Crystal; Space group; expt.; Method; Result
GaInS3; R-3; -; PBEsol; "crystal density 4.685 g/cm^3; mean nearest-neighbour distance 2.438 Å; unit cell dimension a 6.335 Å; lattice parameter c 17.18 Å; In–neighbour distance averaged over the 6 closest atoms 2.628 Å"
ordered BeSe0.5S0.5; P-4m2; -; PBEsol; "crystal density 3.454 g/cm^3; mean nearest-neighbour distance 2.140 Å; Se–neighbour distance averaged over the 4 closest atoms 2.201 Å; S–neighbour distance averaged over the 4 closest atoms 2.120 Å"
AlGa3N4; Cm; -; r2SCAN; "crystal density 5.429 g/cm^3; mean nearest-neighbour distance 1.924 Å; unit cell dimension a 11.66 Å; lattice parameter b 3.167 Å; lattice parameter c 10.97 Å; lattice parameter β (conventional cell) 118.0 deg"
Nb2VSn; Ama2; -; PBE; "crystal density 8.330 g/cm^3; mean nearest-neighbour distance 2.641 Å; unit cell dimension a 5.182 Å; lattice parameter b 7.340 Å; lattice parameter c 7.452 Å; V–neighbour distance averaged over the 14 closest atoms 3.028 Å"
Hf6Al2CN; C2/m; -; r2SCAN; "crystal density 11.33 g/cm^3; mean nearest-neighbour distance 2.374 Å; unit cell dimension a 11.38 Å; lattice parameter b 3.324 Å; lattice parameter c 8.915 Å; lattice parameter β (conventional cell) 90.17 deg"
Si6GeC3Sn2; P1; -; PBEsol; "crystal density 4.122 g/cm^3; mean nearest-neighbour distance 1.932 Å; unit cell dimension a 6.193 Å; lattice parameter b 6.251 Å; lattice parameter c 6.396 Å; Ge–neighbour distance averaged over the 4 closest atoms 2.389 Å"
Cd3PbSe4; Pm-3m; -; PBE; "crystal density 7.072 g/cm^3; mean nearest-neighbour distance 2.934 Å; unit cell dimension a 5.867 Å; Pb–neighbour distance averaged over the 6 closest atoms 2.934 Å; Cd–neighbour distance averaged over the 6 closest atoms 2.934 Å"
Zr2Pt2Si3Ge; Pm; -; PBE; "crystal density 9.103 g/cm^3; mean nearest-neighbour distance 2.570 Å; unit cell dimension a 5.481 Å; lattice parameter b 4.060 Å; lattice parameter c 5.986 Å; lattice parameter β (conventional cell) 92.53 deg"
Mg3Zn2CdS3Se3; Cm; -; PBE; "crystal density 3.697 g/cm^3; mean nearest-neighbour distance 2.465 Å; unit cell dimension a 7.085 Å; lattice parameter b 12.29 Å; lattice parameter c 7.100 Å; lattice parameter β (conventional cell) 109.3 deg"
AsP3Nb4O16; P1; -; PBEsol; "crystal density 4.236 g/cm^3; mean nearest-neighbour distance 1.762 Å; unit cell dimension a 4.917 Å; lattice parameter b 5.397 Å; lattice parameter c 11.75 Å; As–neighbour distance averaged over the 3 closest atoms 1.889 Å"
spinel ZnCr2Se4; -; density = 5.49 g/cm³ (spinel, pycnometric), a = 10.494 Å (spinel); PBE; "crystal density 5.423 g/cm^3; mean nearest-neighbour distance 2.502 Å; unit cell dimension a 10.59 Å; Zn–neighbour distance averaged over the 4 closest atoms 2.486 Å"
NbMoW; P-3m1; -; PBE; "crystal density 12.48 g/cm^3; mean nearest-neighbour distance 2.774 Å; unit cell dimension a 4.536 Å; lattice parameter c 5.567 Å; Mo–neighbour distance averaged over the 8 closest atoms 2.778 Å; W–neighbour distance averaged over the 8 closest atoms 2.778 Å"
Eu4ClF7; P-43m; -; PBEsol; "crystal density 6.248 g/cm^3; mean nearest-neighbour distance 2.519 Å; unit cell dimension a 5.909 Å; F–neighbour distance averaged over the 4 closest atoms 2.543 Å; Cl–neighbour distance averaged over the 4 closest atoms 2.683 Å"
MgCdIn4O8; F-43m; -; PBE; "crystal density 6.175 g/cm^3; mean nearest-neighbour distance 2.159 Å; unit cell dimension a 9.200 Å; Mg–neighbour distance averaged over the 4 closest atoms 2.094 Å; Cd–neighbour distance averaged over the 4 closest atoms 2.198 Å"
Hf2Ni8As3P; Amm2; -; r2SCAN; "crystal density 10.08 g/cm^3; mean nearest-neighbour distance 2.341 Å; unit cell dimension a 3.664 Å; lattice parameter b 9.874 Å; lattice parameter c 9.860 Å; As–neighbour distance averaged over the 6 closest atoms 2.330 Å"
InGaAl2PN3; Pm; -; PBE; "crystal density 4.127 g/cm^3; mean nearest-neighbour distance 1.981 Å; unit cell dimension a 6.010 Å; lattice parameter b 3.409 Å; lattice parameter c 6.424 Å; lattice parameter β (conventional cell) 107.8 deg"
Ta5NbO9Se3; P31m; -; PBE+D3(BJ); "crystal density 8.906 g/cm^3; mean nearest-neighbour distance 2.168 Å; unit cell dimension a 5.311 Å; lattice parameter c 10.52 Å; Ta–neighbour distance averaged over the 3 closest atoms 2.083 Å; Nb–neighbour distance averaged over the 3 closest atoms 2.139 Å"
zircon-type LaVO4; -; a = 7.457, c = 6.548 Å (powder); PBEsol; "crystal density 4.705 g/cm^3; mean nearest-neighbour distance 1.837 Å; unit cell dimension a 7.429 Å; lattice parameter c 6.493 Å; La–neighbour distance averaged over the 8 closest atoms 2.489 Å"
W2MoS6O3; Cmmm; -; PBEsol; "crystal density 4.309 g/cm^3; mean nearest-neighbour distance 2.114 Å; unit cell dimension a 9.111 Å; lattice parameter b 15.80 Å; lattice parameter c 3.770 Å; O–neighbour distance averaged over the 2 closest atoms 1.885 Å"
M-carbon (C); -; C (fcc): density = 3.515 g/cm³; r2SCAN; "crystal density 3.366 g/cm^3; mean nearest-neighbour distance 1.522 Å; unit cell dimension a 9.170 Å; lattice parameter b 2.518 Å; lattice parameter c 4.138 Å; lattice parameter β (conventional cell) 97.02 deg"
Bi2Sb2Se3STe2; Pm; -; PBE+D3(BJ); "crystal density 6.910 g/cm^3; mean nearest-neighbour distance 2.851 Å; unit cell dimension a 7.195 Å; lattice parameter b 4.139 Å; lattice parameter c 9.870 Å; lattice parameter β (conventional cell) 104.2 deg"
Hf3Zr3N6S2O; Cm; -; r2SCAN; "crystal density 7.979 g/cm^3; mean nearest-neighbour distance 2.178 Å; unit cell dimension a 14.03 Å; lattice parameter b 3.428 Å; lattice parameter c 8.543 Å; lattice parameter β (conventional cell) 99.55 deg"
Zr4CuAuSe8; F-43m; -; PBEsol; "crystal density 6.401 g/cm^3; mean nearest-neighbour distance 2.507 Å; unit cell dimension a 10.93 Å; Cu–neighbour distance averaged over the 4 closest atoms 2.375 Å; Au–neighbour distance averaged over the 4 closest atoms 2.495 Å"
Hf5SnC6; P-62m; -; PBE; "crystal density 9.995 g/cm^3; mean nearest-neighbour distance 2.219 Å; unit cell dimension a 6.685 Å; lattice parameter c 4.650 Å; Sn–neighbour distance averaged over the 4 closest atoms 2.286 Å; Hf–neighbour distance averaged over the 4 closest atoms 2.246 Å"
CuNiCo4S8; F-43m; -; r2SCAN; "crystal density 4.972 g/cm^3; mean nearest-neighbour distance 2.208 Å; unit cell dimension a 9.363 Å; Cu–neighbour distance averaged over the 4 closest atoms 2.222 Å; Ni–neighbour distance averaged over the 4 closest atoms 2.176 Å"
Sn3SiS8; C2; -; PBE; "crystal density 3.167 g/cm^3; mean nearest-neighbour distance 2.302 Å; unit cell dimension a 8.795 Å; lattice parameter b 8.712 Å; lattice parameter c 8.770 Å; lattice parameter β (conventional cell) 90.30 deg"
MoAsP; Cm; -; PBEsol; "crystal density 7.229 g/cm^3; mean nearest-neighbour distance 2.446 Å; unit cell dimension a 8.768 Å; lattice parameter b 3.204 Å; lattice parameter c 7.579 Å; lattice parameter β (conventional cell) 119.4 deg"
Ba3TiNb2O9; P-3m1; -; PBE; "crystal density 6.345 g/cm^3; mean nearest-neighbour distance 2.212 Å; unit cell dimension a 5.797 Å; lattice parameter c 7.100 Å; Ti–neighbour distance averaged over the 6 closest atoms 2.047 Å; Nb–neighbour distance averaged over the 6 closest atoms 2.051 Å"
Fe6ZnHgC2; Fm-3m; -; PBE; "crystal density 9.223 g/cm^3; mean nearest-neighbour distance 2.075 Å; unit cell dimension a 7.664 Å; Zn–neighbour distance averaged over the 12 closest atoms 2.710 Å; Hg–neighbour distance averaged over the 12 closest atoms 2.710 Å"
GaAl5PSb3As2; Pm; -; PBE; "crystal density 3.959 g/cm^3; mean nearest-neighbour distance 2.526 Å; unit cell dimension a 7.283 Å; lattice parameter b 4.202 Å; lattice parameter c 10.29 Å; lattice parameter β (conventional cell) 90.12 deg"
In2Ga3AlAs3P3; P1; -; PBE; "crystal density 4.523 g/cm^3; mean nearest-neighbour distance 2.448 Å; unit cell dimension a 5.770 Å; lattice parameter b 5.785 Å; lattice parameter c 9.090 Å; As–neighbour distance averaged over the 4 closest atoms 2.539 Å"
Bi2InSbS2Te4; Pm; -; PBE+D3(BJ); "crystal density 6.934 g/cm^3; mean nearest-neighbour distance 2.881 Å; unit cell dimension a 7.290 Å; lattice parameter b 4.175 Å; lattice parameter c 9.969 Å; lattice parameter β (conventional cell) 104.0 deg"